First-principles data

PbMg<sub>2</sub>SiPAs<sub>3</sub> [P1]; LAK; mean atomic volume: 26.3 Å³ per atom
BaCuO4 [P-1]; DD-r²SCANH; calculated bandgap energy: 2.56 eV
FeTi [Cmmm]; DFT (PBEsol); ρ: 6.826 g cm⁻³; average nearest-neighbor distance: 2.495 Å; lattice constant a: 2.945 Å; unit cell dimension b: 12.77 Å; c-axis lattice parameter: 4.027 Å; ⟨d⟩ from the Ti site to its 12 NNs: 2.670 Å; vs measured: FeTi (CsCl type, Pm-3m): density = 6.5 g/cm³
LaSi [Pnma], on the lattice of ZrSi; HSE06 hybrid DFT; calculated bandgap energy: 0.00 eV
ordered SnS<sub>0.2</sub>Se<sub>0.2</sub>Te<sub>0.6</sub> [Cm]; DFT (PBEsol) (remark: doubtful); average nearest-neighbor distance: 2.975 Å
Zn<sub>2</sub>CuAg [P6<sub>3</sub>/mmc]; DFT (PBEsol); bulk modulus B<sub>0</sub>: 108 GPa
WSrMg<sub>2</sub>O<sub>6</sub> [C2/m], at the lattice parameters of Cd<sub>2</sub>SrWO<sub>6</sub>; HSE06 hybrid DFT; calculated bandgap energy: 3.68 eV
ordered BaHf<sub>0.5</sub>Ti<sub>0.5</sub>RhAs<sub>2</sub> [C222]; DFT (PBEsol) (remark: without LO-TO splitting); ω<sub>max</sub>(Γ): 298 cm-1
Cd<sub>4</sub>Au [I4/mmm]; DFT (PBEsol); calculated bandgap energy: 0.00 eV
YTi2N3 [I4/mmm], at 6 GPa; HSE06 hybrid DFT; mean atomic volume: 10.8 Å³ per atom
Mg<sub>3</sub>Ba [Pmmm]; r2SCAN meta-GGA; mean atomic volume: 30.5 Å³ per atom
scheelite-type MoBaO<sub>4</sub> [I4<sub>1</sub>/a]; DFT (PBEsol) (remark: without LO-TO splitting); ω<sub>max</sub>(Γ): 892 cm-1; vs measured: highest zone-centre phonon = 892 cm⁻¹ (spontaneous Raman)
InGeTe<sub>2</sub> [R-3m], under uniaxial strain of -0.5% in the [1-100] direction; DFT (PBEsol) (remark: without LO-TO splitting); ω<sub>max</sub>(Γ): 147 cm-1
montroydite (HgO) [Pnma]; HSE12; calculated smallest direct gap: 3.459 eV
ordered TiSi<sub>0.5</sub>Ge<sub>0.5</sub> [P2/m]; HSE06 hybrid DFT; Debye temperature from elastic constants: 370.3 K
ordered HfSe<sub>1.5</sub>Te<sub>0.5</sub> [P3m1]; rVV10; density of electronic states g(E) within roughly 0.2 eV on either side of the Fermi level: 0.204 states/eV per atom; VRH shear modulus G: 21.05 GPa; Young's modulus (Voigt–Reuss–Hill average): 52.12 GPa; elastic stiffness constant C<sub>11</sub>: 94.93 GPa; elastic stiffness constant C<sub>12</sub>: 19.33 GPa; elastic stiffness constant C<sub>13</sub>: 12.54 GPa
ZnPdAs [F-43m]; DFT-LDA; mean atomic volume: 16.7 Å³ per atom
Sn<sub>4</sub>ZnSeTe<sub>4</sub> [I4mm]; DFT (PBEsol); enthalpy of formation: -0.26 eV atom⁻¹
SnK<sub>2</sub>H<sub>6</sub> [Fm-3m]; PET-OMat-S (machine-learned potential); mean atomic volume: 16.2 Å³ per atom
AgTl<sub>4</sub>Br<sub>3</sub>I<sub>2</sub> [C2/m]; r²SCAN+SOC; mean atomic volume: 36.4 Å³ per atom
GeP [C2/m]; DFT-LDA; mean atomic volume: 20.5 Å³ per atom
RhMoV<sub>2</sub> [Fm-3m]; r²SCAN+SOC; enthalpy of formation: -0.25 eV atom⁻¹
W<sub>5</sub>Nb<sub>2</sub> [R-3m], (0001) plane strained biaxially by -0.5%; r2SCAN meta-GGA; ε<sub>⊥</sub> (normal to the (0001) plane): 0.546 %
InZn<sub>3</sub>ScO<sub>6</sub> [R3m]; SevenNet-l3i5+D3(BJ) (machine-learned potential); enthalpy of formation: -1.94 eV atom⁻¹